PBEsol predicts that a B substitutional on C (BC) (site 6 of 8) in orthorhombic Si3C4 (Imm2, No. 44) (doped with 6.25% boron) has a density of electronic states g(E) within roughly 0.4 eV on either side of the Fermi level of 0.053 states/eV per atom.
PBEsol predicts that cubic TaTi3Rh4Cu16 (P-43m, No. 215) has a density of electronic states g(E) within roughly 0.4 eV on either side of the Fermi level of 0.584 states/eV per atom and an E_mix (ref. TaRhCu4 and TiRhCu4, both F-43m) of -1.379 meV atom⁻¹.
LDA predicts that the neutral Ar interstitial (Ar_i) in monoclinic SrZnB2O5 (C2, No. 5) (27-atom simulation cell, with respect to the elemental phases) (remark: doubtful: it includes the strain energy of another functional's geometry) has an E_form of 2.06 eV.
PBEsol+SOC gives a Gd substitutional on Y (GdY) in tetragonal YSi2 (1 in every 10 substituted) a density of electronic states g(E) within roughly 0.4 eV on either side of the Fermi level of 0.459 states/eV per atom, a total spin moment per cell of 6.7 μ_B, a largest on-site spin moment of 6.677 μ_B and a maximum absolute m_orb over all atomic sites of 0.092 μ_B.
PET-OMat-S (machine-learned potential) gives rhombohedral Pd3AuBi2Sb6(0001) surface (R-3, No. 148) (7.4 Å thin film) a surface energy of 0.60 J m⁻².
HISS gives the (100) surface of PbSnSe2 (P4/nmm) (6.5 Å film) a computed minimum vertical band gap of 1.115 eV.
r²SCAN gives rhombohedral SrCrF6 (R-3m, No. 166) an a-axis lattice constant of 7.103 angstrom, a unit-cell parameter c of 6.843 angstrom, a crystal density of 4.226 g cm⁻³, a mean distance to the closest neighbouring atom of 1.931 angstrom and a shortest nearest-neighbor distance of 1.830 angstrom. Measurements on it find a = 7.109, c = 6.863 Å.
r²SCAN gives a neutral Ti monovacancy (VTi) in orthorhombic ScTiN (Pnma, No. 62) (24-atom simulation cell, with respect to the elemental phases) an E_form of 2.90 eV.
vdW-DF-cx predicts that an isolated sheet of monoclinic HgPH3 (P21/m, No. 11) (layer count 3) has a conduction band minimum below the vacuum level of 2.83 eV.
WC gives tetragonal CaLaS2 (P4/mmm, No. 123) (remark: doubtful: it includes the strain energy of another functional's geometry) a ΔHf of -2.19 eV atom⁻¹.
PBEsol+DMFT gives a Ca substitutional on Sr (CaSr) in tetragonal Sr3Ni4Sb4 (I-42m, No. 121) (1 in every 9 substituted) a largest long-lived d-shell local moment in the paramagnetic state of 0.111 μ_B and a highest instantaneous on-site magnetic moment of the d electrons of 0.968 μ_B.
r²SCAN predicts that monoclinic Zr2CoGe(001) surface (P21/m, No. 11) (20.6 Å thin film) has a mean distance to the closest neighbouring atom of 2.542 angstrom, a slab thickness between the outermost nuclei of 19.29 angstrom and a shortest nearest-neighbor distance of 2.419 angstrom.
r²SCAN+D3(BJ) gives a neutral As antisite on the P site (AsP) in orthorhombic ordered In0.25Al0.75P0.25As0.75 (Pmm2, No. 25) (32-atom simulation cell, with respect to the elemental phases) (remark: doubtful: it includes the strain energy of another functional's geometry) an E_form of 0.14 eV.
PBEsol predicts that a Fe substitutional on Ru (FeRu) in tetragonal YbRu2Ge2 (I4/mmm, No. 139) (1 in every 10 substituted) has a spin polarisation near the Fermi level of -7.31 % and a largest on-site spin moment of 1.684 μ_B.
r²SCAN gives a neutral Sc antisite on the Fe site (ScFe) in tetragonal Sc2FeAu (P4/mmm, No. 123) (cell size N_atoms = 32) a density of electronic states g(E) within roughly 0.4 eV on either side of the Fermi level of 0.568 states/eV per atom.
SG4 predicts that rhombohedral MgNi2In4(10-11) surface (R-3m, No. 166) (11.1 Å thin film) has a workfunction of 3.80 eV.